DFT results

With GGA-PBEsol, we obtain for Fe5Co3 (space group Im-3m) (+1.6% biaxial strain in the (001) plane, other dimensions held) a computed band gap of 0.00 eV.
With GGA-PBE, we obtain for ordered In0.8Al0.2Sb0.4As0.6 (space group R3m, No. 160) a cell volume per atom of 31.0 Å3/atom.
With GGA-PBE, we obtain for PtNiSe2 (space group P-3m1, No. 164) a formation energy per atom of -0.14 eV per atom.
Calculations on HfTi2CN2 (space group P3m1, No. 156) with r²SCAN yield a formation energy per atom of -1.68 eV per atom.
With MACE-MPA-0 (machine-learned potential), we obtain for sudburyite (PdSb) (space group P63/mmc, No. 194) (initial structure: P63/mmc) a formation energy per atom of -0.45 eV per atom.
Calculations on PbSnCs2Cl6 (space group P4/mmm, No. 123) with MACE-MPA-0 (machine-learned potential) yield a formation energy per atom of -1.61 eV per atom.
Calculations on Sn5OS4 (space group I4/mmm, No. 139) with SCAN (remark: doubtful: it includes the strain energy of another functional's geometry) yield a formation energy per atom of -0.40 eV per atom.
Calculations on Bi3SbTe6 (space group Cm, No. 8) ((100) biaxial strain, ε = +2%) with PBE+D3(BJ) yield a longest Bi–neighbour distance in the first coordination sphere of 3.256 Å and an out-of-plane strain normal to (100) of -2.209 %.
With MACE-MPA-0 (machine-learned potential), we obtain for ordered Sn0.5Ge0.5 (space group Imm2, No. 44) (uniaxial strain ε = +1% along [010]) an elastic strain energy of 0.400 meV atom⁻¹ and a uniaxial stress σ (positive in tension) of 0.438 GPa.
With GGA-PBEsol, we obtain for Au (space group Fm-3m) a density of states within about 0.2 eV of the Fermi energy of 0.283 states/eV per atom, a Fermi-surface average of vF of 13.40 10⁵ m/s, a Hill shear modulus of 24.47 GPa, an E_Hill of 70.16 GPa, a C11 of 194.0 GPa and a C12 of 166.9 GPa. In experiments on it, the shear modulus is 27 GPa (fcc), the Young's modulus is 80 GPa, the C11 is 190 GPa and the C12 is 157 GPa (single crystal, 298 K, adiabatic).
With GGA-PBE, we obtain for ordered Ga2P0.5Sb0.5Bi (space group I-42m, No. 121) (uniaxial strain ε = +3% along [001]) a computed band gap of 0.00 eV.
With r²SCAN, we obtain for TiYO3 (space group P63/mmc, No. 194) (in the YScO3 lattice) a density of states within about 0.2 eV of the Fermi energy of 0.502 states/eV per atom, a DOS spin polarization near EF of 56.54 % and a maximum local spin moment of 0.203 μB. In the lab, unstrained TiYO3 (Pnma) shows an ordered moment of 0.77 μB (powder, for Ti, low temperature, neutron diffraction).
With MACE-MPA-0 (machine-learned potential), we obtain for NbVNa2O6 (space group Fm-3m, No. 225) a cell volume per atom of 11.8 Å3/atom.
With GGA-PBEsol, we obtain for V3HfSi8 (space group Amm2, No. 38) (uniaxial strain ε = -0.75% along [001]) a computed band gap of 0.00 eV.
With GGA-PBE, we obtain for Ni3Mn (space group P4/mmm, No. 123) (uniaxial strain ε = -1.6% along [001]) (remark: doubtful) a density of states within about 0.4 eV of the Fermi energy of 1.378 states/eV per atom.
With GGA-PBE, we obtain for chalcopyrite AlAgTe2 ((001) biaxial strain, ε = +1.6%) (remark: doubtful) a mean electronic dielectric constant ε∞ of 8.828 and a direction-averaged n(0) of 2.971.